Compound & Symmetry & System & Functional & Theoretical energy gap [eV] & experiment \\
\hline
distrontium stannate & No. 139 & in the Ba$_2$SnO$_4$ lattice & GGA-PBE & 1.78 & unstrained Sr2SnO4 (Cmce): optical gap 4.6 eV (roughly, at an unstated temperature, by optical absorption) \\
ordered In$_{0.5}$Al$_{0.5}$YN$_2$ & No. 156 & - & HSE06@PBE & 2.09 & - \\